Computed values

Task: estimate the MVS result for LaCuGe2 in Cmcm.
Answer: density of states N(E) averaged over approximately E<sub>F</sub> ± 0.2 eV 0.224 states/eV per atom

Q: What does DFT-r2SCAN give for KLaS2 in R-3m?
A: The volume is 29.2 Å³/atom.
When it is measured, the volume is 28.79 Å³/atom (300 K, diffraction).

Task: estimate the r²SCAN+D3(BJ) result for a (010)-oriented surface of BaPdO<sub>3</sub> (barium palladium oxide) in C2/m (8.4 Å thick film).
Answer: calculated bandgap 1.12 eV

Q: What does PBEsol+DMFT give for a neutral Fe vacancy (next to 4 Al, 2 Fe and 2 Ga) in Fe-Ga-Al compound Fe<sub>5</sub>GaAl<sub>2</sub> in I4/mmm (32 atoms per supercell)?
A: The highest long-lived on-site d-electron moment in the paramagnetic (PM) phase is 2.214 μ_B and the max. instantaneous d moment is 2.542 μ_B.

Task: estimate the MACE-MPA-0 (machine-learned potential) result for a (110)-oriented surface of Li<sub>2</sub>CaGe (lithium calcium germanide) in Fm-3m (6.9 Å thick film).
Answer: surface energy 0.71 J/m^2

Task: estimate the DFT-PBEsol result for LiCaCoH6 in F-43m.
Answer: B<sub>0</sub> 50 GPa

Q: What does DFT-PBEsol give for a (001)-oriented film of Y-Cu-Zn compound Y<sub>3</sub>Cu<sub>2</sub>Zn<sub>4</sub> (roughly 8 angstroms thick, using the ordered phase's crystallographic axes)?
A: The density of states N(E) averaged over approximately E<sub>F</sub> ± 0.2 eV is 0.959 states/eV per atom.

Task: estimate the DFT-PBEsol result for C1 Mn2 Sc2 Si2 in I4/mmm.
Answer: total magnetic moment per atom 0.15 μ_B/atom

Task: estimate the DFT-r2SCAN result for a Sb substitutional on W in WAlO<sub>4</sub> (tungsten aluminum oxide) in C2/m (1-in-6 replacement) (remark: doubtful).
Answer: total magnetic moment per cell 0.224 μ_B and largest single-site spin moment (m<sub>max</sub>) 0.212 μ_B

Task: estimate the DFT-PBEsol result for a neutral Rb vacancy (8-fold site) in Rb<sub>3</sub>PtO<sub>4</sub> (rubidium platinum oxide) in I4/mmm (32 atoms per supercell, pure elements as reference).
Answer: formation enthalpy 3.12 eV

Q: What does DFT-PBEsol give for the Nb-Ta-Mo compound NbTa<sub>4</sub>Mo<sub>4</sub> in Imm2?
A: The B<sub>0</sub> is 235 GPa.

Task: estimate the r²SCAN+SOC result for the (110) surface of MgPtIn in I4mm (14.7 Å film).
Answer: density of states N(E) averaged over approximately E<sub>F</sub> ± 0.2 eV 0.338 states/eV per atom

Q: What does DFT-PBEsol give for the Hf-Zn compound Hf<sub>5</sub>Zn<sub>3</sub> in P4/mmm?
A: The lowest ω<sub>opt</sub>(Γ) (< 0 if imaginary) is 55.39 cm-1.

Q: What does r²SCAN+D3(BJ) give for an As substitutional on O (2-fold site) in CuSiO<sub>3</sub> (copper metasilicate) in Pmma (1-in-24 replacement) (remark: not the ground state)?
A: The substitution energy is 6.04 eV.

Task: estimate the DFT-r2SCAN result for a (11-20)-oriented surface of Ca<sub>2</sub>BiS (calcium bismuth sulfide) in R-3m (4.0 Å thick film).
Answer: avg. NN distance r<sub>NN</sub> 2.774 Å, vertical distance between the film's topmost and bottommost nuclei 1.755 Å and minimum nearest-neighbour distance 2.686 Å

Q: What does DFT (LDA) give for a (100) film of HfWSi (about 10 Å thick, with Ta for the outermost Hf)?
A: The work function φ is 3.44 eV.

Q: What does rVV10 give for TiTe<sub>3</sub> (titanium tritelluride) in P-1?
A: The calculated bandgap is 0.00 eV.

Q: What does DFT-HSE06 give for a (100)-oriented surface of Ag<sub>2</sub>S<sub>3</sub> (silver sulfide) in Fdd2 (12.0 Å thick film)?
A: The electron affinity χ is 4.11 eV.

Task: estimate the DFT-HSE06 result for the Ta-V-Rh compound Ta<sub>3</sub>V<sub>3</sub>Rh<sub>2</sub> in R32.
Answer: calculated bandgap 0.00 eV

Q: What does DFT-r2SCAN give for an Al substitutional on Co in Co-Ni-Ag compound Co<sub>2</sub>NiAg in I4/mmm (1-in-18 replacement)?
A: The density of states N(E) averaged over approximately E<sub>F</sub> ± 0.4 eV is 0.848 states/eV per atom, the DOS spin polarization near E<sub>F</sub> is -67.06 %, the total magnetic moment per cell is 38.02 μ_B and the largest single-site spin moment (m<sub>max</sub>) is 2.064 μ_B.

Q: What does r²SCAN+SOC give for a Li substitutional on Au in Nb-Ru-Au compound Nb<sub>6</sub>RuAu in Pm-3 (1-in-4 replacement)?
A: The substitution energy is 2.15 eV.

Q: What does DFT-HSE06 give for the (010) surface of Sc5Bi in Cmmm (20.9 Å film)?
A: The calculated bandgap is 0.00 eV.

Q: What does r²SCAN+D3(BJ) give for a Br substitutional on S (site 3 of 4) in Hf<sub>3</sub>NbS<sub>8</sub> (hafnium niobium sulfide) in P-3m1 (1-in-24 replacement)?
A: The unit-cell parameter a is 3.567 Å, the unit cell dimension c is 23.63 Å, the ⟨d⟩ from the doped site to its 3 NNs is 2.779 Å and the atomic volume change ΔΩ/Ω<sub>0</sub> is 0.461 %.

Q: What does r²SCAN+SOC give for a (100)-oriented surface of W-Ru-Al compound WRu<sub>4</sub>Al<sub>3</sub> in I4/mmm (10.6 Å thick film)?
A: The work function φ is 4.88 eV.

Task: estimate the DFT-PBEsol result for a Ga substitutional on Zn in Zr<sub>4</sub>ZnInC<sub>2</sub> (zirconium zinc indium carbide) in P-6m2 (1-in-4 replacement).
Answer: density of states N(E) averaged over approximately E<sub>F</sub> ± 0.4 eV 0.536 states/eV per atom

Task: estimate the optB88-vdW result for a (11-20) film of Cs3Rb3Bi2 (about 10 Å thick) (remark: doubtful).
Answer: work function φ 2.61 eV

Task: estimate the EAM (force field) result for the Zr-Ti-Mo-Pd compound ZrTiMoPd in F-43m.
Answer: B<sub>0</sub> 161 GPa

Q: What does DFT-PBEsol give for Zr<sub>2</sub>W<sub>2</sub>C<sub>3</sub> (zirconium tungsten carbide) in R-3m?
A: The density of states N(E) averaged over approximately E<sub>F</sub> ± 0.4 eV is 0.312 states/eV per atom.

Task: estimate the Stillinger-Weber (force field) result for CdZn5Se4TeS in P3.
Answer: volume 24.0 Å³/atom

Task: estimate the rSCAN result for neutral antisite As on the Pd sublattice (site 1 of 3) in Ba<sub>2</sub>Pd<sub>4</sub>ZnAs<sub>3</sub> (barium palladium zinc arsenide) in P-4m2 (30 atoms per supercell).
Answer: density of states N(E) averaged over approximately E<sub>F</sub> ± 0.4 eV 0.437 states/eV per atom

Q: What does DFT (LDA) give for a Bi substitutional on Sb (site 1 of 2) in Ba3 O1 Sb2 in Pbam (1-in-16 replacement)?
A: The calculated largest spacing between adjacent energy levels near the Fermi level is 0.275 eV and the calculated electronic gap between occupied and empty levels is 0.275 eV.

Task: estimate the DFT-r2SCAN result for a Pd substitutional on Ti in tetragonal STO in I4/mcm (1-in-8 replacement).
Answer: unit-cell parameter a 5.516 Å, unit cell dimension c 7.840 Å, ⟨d⟩ from the doped site to its 6 NNs 1.983 Å and atomic volume change ΔΩ/Ω<sub>0</sub> 0.072 %